First-principles data

monoclinic ZnCa₃BaTe₅ (Cm, #8) by HSE06 hybrid DFT (remark: doubtful: it includes the strain energy of another functional's geometry) => E_f -1.50 eV/atom
tetragonal AuPtTi (P4/nmm, #129) by DFT-LDA => E_f -0.75 eV/atom
tetragonal PtPd₅V₂ (I4/mmm, #139) by SevenNet-0 (machine-learned potential) => E_f -0.28 eV/atom
monoclinic TaAlO₄ (P2/c, #13) by BLYP => E_f -3.28 eV/atom
cubic SnAlAg (F4̄3m, #216) by HSE06 hybrid DFT => E_f 0.10 eV/atom
cubic Al₂NiPt (Fm3̄m, #225) by HSE06 hybrid DFT => E_f -0.96 eV/atom
Cu2InGaSe2Te2 (C2) by PET-OMat-S (machine-learned potential) => E_f -0.35 eV/atom
ScMg3 (P63/mmc) by HSE06 hybrid DFT => E_f -0.03 eV/atom
K2Zn2STe2 (C2/m) by PET-OMAD-S (machine-learned potential) => E_f -0.80 eV/atom
WRu2Pd (P4/mmm) by DFT (PBEsol) => E_f -0.01 eV/atom
orthorhombic Tl₃LiFr₂Cl₆ (Amm2, #38) by PET-MAD-S 1.6 (machine-learned potential) => E_f -1.57 eV/atom
CaAg2Se2 (P-3m1) by r2SCAN+SOC => E_f -0.99 eV/atom
tetragonal NiRuHf₂ (P4/mmm, #123) by r2SCAN meta-GGA => E_f -0.60 eV/atom
low-pressure Mg₃BN₃ by DFT (PBEsol) => E_f -0.94 eV/atom
K2CaPbBr6 (R3) by r2SCAN meta-GGA => E_f -1.92 eV/atom
orthorhombic NbScO₄ (Pnc2, #30) by DFT-LDA (remark: doubtful: it includes the strain energy of another functional's geometry) => E_f -3.48 eV/atom
tetragonal Pb₂CdMgN₄ (I4̄, #82) by DFT (PBEsol) => E_f 0.32 eV/atom
orthorhombic CuSn (Cmcm, #63) by DFT (PBEsol) => E_f -0.01 eV/atom
monoclinic CdMg₂TeSe₂ (P2₁, #4) by r2SCAN meta-GGA => E_f -1.11 eV/atom
CuInAl3GaSe8 (R3m) by SevenNet-0 (machine-learned potential) => E_f -0.64 eV/atom
tetragonal MnTa₃ (P4/mmm, #123) by HSE06 hybrid DFT => E_f 0.22 eV/atom
tetragonal Al₂CaSe₄ (I422, #97) by DFT-LDA => E_f -1.19 eV/atom
tetragonal Cu₂ZrHf (P4mm, #99) by vdW-DF3-opt2 => E_f -0.17 eV/atom
cubic Sn₂Pd (Fm3̄m, #225) by HSE06 hybrid DFT => E_f -0.45 eV/atom [measured: Sn2Pd (I41/acd): formation enthalpy = -150 kJ/mol (at 300 K, by direct drop calorimetry)]